First-principles data

PBE run on K2GeAs2 (C2/c), Se replacing As, 1 in 12 finished: length of lattice vector a = 9.736 Å, b lattice parameter = 13.50 Å, cell length c = 6.667 Å, average nearest-neighbor distance at the 2-coordinate dopant site = 2.709 Å, relative change in volume per atom = 0.248 %
PBE run on Ta2O5 (Cmmm), Mo replacing Ta, 1 in 8 finished: length of lattice vector a = 3.885 Å, b lattice parameter = 13.01 Å, cell length c = 3.918 Å, average nearest-neighbor distance at the 6-coordinate dopant site = 1.981 Å, relative change in volume per atom = -0.084 %
PBEsol run on ordered In0.5Ga0.5N (Cm) finished: length of lattice vector a = 12.44 Å, b lattice parameter = 3.342 Å, cell length c = 7.949 Å
rVV10 run on Ge3Sb2Se6 (R3m), Si substituting for Sb (site 2 of 2), 16.7% Si finished: length of lattice vector a = 4.002 Å, cell length c = 62.02 Å, average nearest-neighbor distance at the 6-coordinate dopant site = 2.845 Å, relative change in volume per atom = -1.351 %
PBE run on GeSiCSn (P3m1), N replacing C, 11.1% N finished: length of lattice vector a = 3.762 Å, cell length c = 6.218 Å, mean nearest-neighbor distance dNN of the dopant site = 1.843 Å, relative change in volume per atom = 0.424 %
PBE run on InScYN3 (P3m1), Hf replacing Y, 1 in 4 finished: length of lattice vector a = 3.328 Å, cell length c = 8.027 Å, average nearest-neighbor distance at the 6-coordinate dopant site = 2.276 Å, relative change in volume per atom = -1.826 %
PBEsol run on ordered Hf0.5Ti0.5O2 (C2/m) finished: length of lattice vector a = 12.60 Å, b lattice parameter = 3.845 Å, cell length c = 6.741 Å, density = 6.163 g/cm3, nearest-neighbor distance averaged over all atoms = 1.900 Å, lattice parameter β (conventional cell) = 106.6 deg [experimental value: Hf0.5Ti0.5O2 (Pbcn): density = 7.21 g/cm³]
PBEsol run on InAl2P3 (P3m1) finished: length of lattice vector a = 3.962 Å, cell length c = 9.715 Å, density = 3.290 g/cm3, nearest-neighbor distance averaged over all atoms = 2.389 Å, average distance d_avg from In to the 4 nearest atoms = 2.499 Å
PBE run on pyrochlore-type Zr2La2O7 finished: length of lattice vector a = 10.86 Å, density = 5.939 g/cm3, nearest-neighbor distance averaged over all atoms = 2.179 Å, average distance d_avg from Zr to the 6 nearest atoms = 2.115 Å [experimental value: a = 10.868 Å (pyrochlore, powder, XRD Rietveld refinement), density = 5940 kg/m³]
r2SCAN run on Ga3InAl2N3P3 (P31m) finished: length of lattice vector a = 6.123 Å, cell length c = 5.872 Å
PBEsol run on AgAu3 (C2/m) finished: length of lattice vector a = 9.534 Å, b lattice parameter = 2.877 Å, cell length c = 5.000 Å, density = 17.17 g/cm3, nearest-neighbor distance averaged over all atoms = 2.870 Å, lattice parameter β (conventional cell) = 99.72 deg
PBEsol run on C14 VBe2 (P63/mmc) finished: length of lattice vector a = 4.337 Å, cell length c = 6.989 Å, density = 4.024 g/cm3, nearest-neighbor distance averaged over all atoms = 2.254 Å, shortest interatomic distance = 2.107 Å [experimental value: a = 4.4, c = 7.14 Å (C14), density = 3.8 g/cm³ (specific gravity)]
r2SCAN run on Hf2GaSb3 (P-4m2) finished: length of lattice vector a = 3.906 Å, cell length c = 8.677 Å [experimental value: a = 3.898, c = 8.627 Å (X-ray powder diffraction)]
r2SCAN run on GaIn2Sb3 (Imm2) finished: length of lattice vector a = 4.535 Å, b lattice parameter = 13.60 Å, cell length c = 6.420 Å, density = 5.574 g/cm3, nearest-neighbor distance averaged over all atoms = 2.720 Å, shortest interatomic distance = 2.658 Å
PBE run on ordered Ga0.5Al0.5P (P-4m2), Si replacing Ga, 1 in 8 finished: length of lattice vector a = 3.872 Å, cell length c = 5.518 Å, average nearest-neighbor distance at the 4-coordinate dopant site = 2.301 Å, relative change in volume per atom = -0.932 %
PBE run on ordered BaZr0.5Hf0.5O3 (P4/mmm) finished: length of lattice vector a = 4.219 Å, cell length c = 8.438 Å, density = 7.081 g/cm3, nearest-neighbor distance averaged over all atoms = 2.278 Å, average distance d_avg from Zr to the 6 nearest atoms = 2.114 Å